Simulation summary

compound, space group, system, experiment, functional, remark, result
Mn2CoSn, F-43m, "uniaxial ε_[111] = +2.4%, ε_⊥ = 0", -, DFT-PBEsol, doubtful, theoretical band gap 0.00 eV
Na2MgHfTe4, P2/m, -, -, DFT (r2SCAN), -, formation energy -1.07 eV per atom
BaTiP2S8, P-3, +4.5% isotropic strain within the (0001) plane, -, r2SCAN+D3(BJ)-ATM, -, theoretical smallest direct gap 1.132 eV
FeAg2Cu, P4/mmm, -, -, PET-OMat-S (machine-learned potential), -, bulk modulus 111 GPa
Pt2SSe, P-4m2, -2% [110] uniaxial strain, -, r2SCANh, -, theoretical smallest direct gap 1.214 eV
Sc3InGaN5, Imm2, -, -, DFT (r2SCAN), doubtful, hole mass (harmonic mean over directions) 0.468 m_e
MgCu2Zn4, I4/mmm, -, -, DFT (r2SCAN), -, lattice constant a 6.363 Å; lattice constant c 4.909 Å; density 6.900 g/cm³; mean distance to the nearest neighbour 2.515 Å
RbK2LaCl6, R3, -, -, hybrid DFT (HSE06), -, theoretical smallest direct gap 6.761 eV
KAuO2, Cmcm, "+1.5% biaxial strain in the (001) plane, other dimensions held", -, DFT-PBEsol, -, "energy relative to the unstrained cell 1.798 meV/atom; mean in-plane stress, positive in tension 0.962 GPa"
Sr3Mn2O8, R-3m, -, -, DFT-PBEsol, -, mean electron effective mass 1.60 electron masses
Ag2ZnSiS2TeSe, Cm, -, -, DFT (r2SCAN), -, mean electron effective mass 0.16 electron masses
Ti2Mo2S5Se3, P3m1, -, -, r2SCAN+D3(BJ), -, volume 19.5 Å³ per atom
K2SrCdBiSb, I212121, -, -, DFT (r2SCAN), -, lowest optical phonon at the zone centre (negative if imaginary) 44.62 cm⁻¹
CsCl-type FeSi, -, -1% isotropic strain within the (111) plane, "unstrained FeSi (cubic B20, P213): highest zone-centre phonon = 436 cm⁻¹ (Raman scattering)", hybrid DFT (HSE06), without LO-TO splitting, highest zone-center phonon frequency 352 cm⁻¹
AlB3N4, P-43m, -1.5% [110] uniaxial strain, -, DFT (r2SCAN), -, density 3.464 g/cm³; mean distance to the nearest neighbour 1.626 Å; shortest distance from Al to its first shell of neighbours 1.766 Å; longest distance from Al to its first shell of neighbours 1.772 Å; mean transverse strain 0.264 %
MgCu2Sn, P4/mmm, -, -, DFT (r2SCAN), -, density of states within about 0.2 eV of the Fermi level 0.283 states/eV per atom